Computed values

r2SCAN+rVV10 gives monoclinic BiTeSe<sub>3</sub> (P2<sub>1</sub>/m) an atomic volume of 31.1 A^3/atom.

DFT-r2SCAN predicts that monoclinic mercuric molybdate (C2/c) has an atomic volume of 13.8 A^3/atom. Measurements on it find a volume of 13.58 Å³/atom (diffraction).

DFT-r2SCAN predicts that monoclinic LuTa<sub>3</sub>O<sub>9</sub> (P2<sub>1</sub>/m) has an atomic volume of 12.1 A^3/atom.

r2SCAN+rVV10 predicts that Cs2LiInCl6 (R-3m) has an atomic volume of 27.3 A^3/atom. In experiments on it, the volume is 28.02 Å³/atom (diffraction).

r2SCAN+rVV10 predicts that orthorhombic ScTeS (Cmcm) has an atomic volume of 24.9 A^3/atom.

r2SCAN+rVV10 gives monoclinic Cu<sub>2</sub>HgSiTe<sub>2</sub>Se<sub>2</sub> (C2) an atomic volume of 24.8 A^3/atom.

DFT-r2SCAN gives orthorhombic K<sub>2</sub>AlF<sub>5</sub>·H<sub>2</sub>O (Cmcm) an atomic volume of 12.3 A^3/atom. Experimentally, K2AlF5·H2O (Cmcm) has a volume of 12.71 Å³/atom (diffraction).

DFT-r2SCAN predicts that hexagonal thallium(I) orthophosphate (P6<sub>3</sub>) has an atomic volume of 20.0 A^3/atom.

DFT-r2SCAN predicts that rhombohedral Sr<sub>6</sub>ScAl(BO<sub>3</sub>)<sub>6</sub> (R-3) has an atomic volume of 11.8 A^3/atom.

r2SCAN+rVV10 gives Cs3Sb2Br9 (P-3m1) an atomic volume of 36.6 A^3/atom. In experiments on Cs3Sb2Br9 (P-3m1), the volume is 37.80 Å³/atom (diffraction).

r2SCAN+rVV10 predicts that Ba2NiP2 (C2/m) has an atomic volume of 24.9 A^3/atom.

DFT-r2SCAN gives orthorhombic Ho<sub>2</sub>ZnS<sub>4</sub> (Pnma) an atomic volume of 23.6 A^3/atom.